Volume: calculated and measured

C5H12N2O (P21/c)
- calculated, r2SCAN+rVV10: 7.8 Å³/atom
- lab: 8.62 Å³/atom (293 K, diffraction)

CsCN7 (P212121)
- calculated, r2SCAN: 16.24 Å³/atom
- lab: 15.95 Å³/atom (200 K, diffraction)

ErCu(TeO3)2Cl (P21/c)
- calculated, r2SCAN: 16.27 Å³/atom
- calculated, r2SCAN+U: 16.33 Å³/atom
- lab: 16.42 Å³/atom (293 K, diffraction)

AuSeCl7 (P21/c)
- calculated, r2SCAN+rVV10: 26.58 Å³/atom
- lab: 27.64 Å³/atom (diffraction)

delafossite YbAgO2
- calculated, r2SCAN: 15.79 Å³/atom
- lab: 14.95 Å³/atom (diffraction)

Lu2Si2O7 (P41212)
- calculated, HSE06: 11.75 Å³/atom
- calculated, r2SCAN: 11.67 Å³/atom
- lab: 11.70 Å³/atom (293 K, diffraction)

beta-Li3Sb
- calculated, PBEsol: 17.09 Å³/atom
- calculated, r2SCAN: 17.46 Å³/atom
- calculated, LDA: 16.41 Å³/atom
- lab: 17.75 Å³/atom (diffraction)
- lab: 17.64 Å³/atom (diffraction)

Ho2Al3Si2 (C2/m)
- calculated, r2SCAN: 18.67 Å³/atom
- lab: 18.62 Å³/atom (diffraction)